We ran GFN1-xTB (tight binding) on elemental tin in Ia-3, No. 206 and found that its volume is 30 Å³/atom. In the lab, Sn (I41/amd) shows a volume of 27.05 Å³/atom (diffraction).
We ran PET-MAD-S 1.6 (machine-learned potential) on L12 ScIn₃ and found that its volume is 23 Å³/atom. In the lab, it shows a volume of 22.18 Å³/atom (diffraction).